Simulation summary

According to DFT (PBEsol), Pd3Si2 (R-3m) (-1.2% biaxial strain in the (0001) plane) has a volume of 13.8 A^3/atom.
At the vdW-DF3-opt1 level, Bi1 Br1 S1 (P3m1) shows a volume of 29.1 A^3/atom. Measurements on Bi1 Br1 S1 (Pnma) find a volume of 26.00 Å³/atom (diffraction).
At the MS2 level, Ti2Te (I4/mmm) shows a volume of 17.8 A^3/atom.
At the r2SCAN meta-GGA level, La1 Os1 Si3 (I4mm) (biaxial ε∥ = -1%, (001) plane) shows a volume of 18.1 A^3/atom.